Calculated properties

Pd8 Pt2 Rh1 (C2/m), (001) facet, 17.7 Å film by HSE06 (remark: doubtful: it includes the strain energy of another functional's geometry) → E_surf 1.83 J m-2
Cl4 Cs2 I2 Mo1 (I4/mmm), neutral cesium monovacancy (V_Cs), 36-atom cell by PBEsol+DMFT → maximum long-time d-shell magnetic moment in the paramagnetic phase 1.764 μB, largest instantaneous d-electron local moment 2.239 μB
H1 K1 O1 (P21/c) by r2SCAN+rVV10 → cell volume per atom 13.2 A^3/atom; vs observed: volume = 14.04 Å³/atom (diffraction)
Fe2 Na2 O1 Se2 (I4/mmm) by r²SCAN → average DOS within approximately ±0.2 eV of the Fermi level 0.314 states/eV per atom, spin polarization ratio near the Fermi energy -99.94 %, Voigt–Reuss–Hill shear modulus 29.94 GPa, polycrystalline Young's modulus (Hill) 77.04 GPa, elastic modulus C11 119.7 GPa, elastic modulus C12 61.77 GPa
Ba2 In1 O6 W1 (Fm-3m), neutral native tungsten interstitial (W_i), 30-atom cell, from the pure elements by HSE06 (remark: doubtful: it includes the strain energy of another functional's geometry) → defect formation enthalpy ΔH_f 7.93 eV
Cs2 F5 O1 Sb1 (I4mm), neutral cesium monovacancy (V_Cs), 36-atom cell by r²SCAN → average nearest-neighbor outward relaxation at the defect site 0.144 Å, maximum host-atom displacement 0.306 Å
Al3 As6 In4 P1 (R3m) by HSE06 → theoretical maximum bandgap in the neighbourhood of the Fermi energy 1.211 eV, theoretical HOMO-LUMO gap 1.211 eV
Mg2 Pd3 Sn2 (R3m), neutral magnesium-on-palladium antisite defect (Mg_Pd) (site 1 of 3), 28-atom cell by r²SCAN → maximum host-atom displacement 0.240 Å
F2 H1 Li1 (R-3m), oxygen-for-fluorine substitution (O_F), 1 in 16 by r²SCAN → lattice parameter a 2.933 Å, unit-cell parameter c 13.24 Å, average nearest-neighbor distance at the doped site 1.041 Å, per-atom volume change ΔV/V_0 0.510 %
Ag1 Al1 Co1 Ti1 (P4mm), (110) facet, 4.0 Å film by SOGGA → electron work function 4.28 eV
Cu1 Mg2 Sc2 (I4/mmm) by SCAN+rVV10 → average DOS within approximately ±0.2 eV of the Fermi level 0.644 states/eV per atom
Se1 Te3 Zn4 (P3m1), neutral tellurium-on-selenium antisite defect (Te_Se), 32-atom cell, from the pure elements by PET-OMat-S+D3(BJ) (machine-learned potential) → defect formation enthalpy ΔH_f 0.40 eV
Bi5 S3 Sb1 Te6, neutral sulfur monovacancy (V_S) (site 1 of 3) in a sheet, 30-atom cell by r²SCAN (remark: doubtful: the cells may differ in a second way, such as a distortion that only some of them made, so their differences needn't come from the stated change) → valence band maximum below the vacuum level 5.03 eV
In1 Sb1 Se1 (Cm), nanosheet, 1 layer by PET-OMat-S+D3(BJ) (machine-learned potential) → E_f -0.16 eV atom⁻¹
As5 Mg3 Sb1 (Cc) by r²SCAN → mixing energy relative to MgSb2 and MgAs2 in the Cmce structure 16.12 meV/atom
Pt1 S1 Se1 (Pm), nanosheet, 1 layer by PBEsol → valence band maximum below the vacuum level 5.90 eV
beta-MoGe2, lutetium-for-molybdenum substitution (Lu_Mo), 1 in 9 by HSE06 (remark: doubtful: it includes the strain energy of another functional's geometry) → substitution energy 0.87 eV
Bi2 O2 Se1 (I4/mmm), indium-for-bismuth substitution (In_Bi), 1 in 10 by HSE06 → lattice parameter a 3.857 Å, unit-cell parameter c 12.23 Å, mean dopant-site bond length (CN = 4) 2.265 Å, per-atom volume change ΔV/V_0 -1.095 %
Ga7N2P2As3 (P1), C substituting for N (site 2 of 2), 1 in 4 by MACE-MPA-0+D3(BJ) (machine-learned potential) → substitution energy 1.79 eV
Ba1 Cr1 F6 In1 (P3m1), mercury-for-indium substitution (Hg_In), 1 in 6 by PBEsol → largest single-site spin moment (m_max) 2.444 μB
La2BiTe (I41/amd), (101) surface, 11.6 Å film by optPBE-vdW → electron work function 3.47 eV
cobalt yellow (K3CoN6O12), neutral potassium monovacancy (V_K) (site 1 of 2), 44-atom cell, from the pure elements by BEEF-vdW (remark: doubtful: it includes the strain energy of another functional's geometry) → defect formation enthalpy ΔH_f 4.94 eV
Al6 Rh5 Ru1 (Immm), tin-for-aluminum substitution (Sn_Al) (next to 6 Rh and 2 Ru), 1 in 12 by PET-OMAD-S (machine-learned potential) → substitution energy 1.72 eV
ilmenite-type MgGeO3 (R-3), Co substituting for Mg, 25% Co by LDA+U → net μ_spin per cell 3 μB, largest single-site spin moment (m_max) 2.530 μB